DFT results

compound, symmetry, functional, result, experiment
CuTcO4, R-3, r2SCAN+U+rVV10, mass per unit volume 3.86 g/cc; E_compound − E_competing phases 51 meV atom⁻¹, -
Pb1 Pt3 Sn5, No. 129, r²SCAN, rigidity modulus 23 GPa; modulus of elasticity in tension 64 GPa, -
Cu2 O5 Re1, No. 2, r²SCAN, heat of formation -1.20 eV per atom, -
Li2 O4 W1, No. 227, PBE0, volume 10.8 Å^3/atom, Li2 O4 W1 (C2/c): volume 10.36 Å³/atom (diffraction)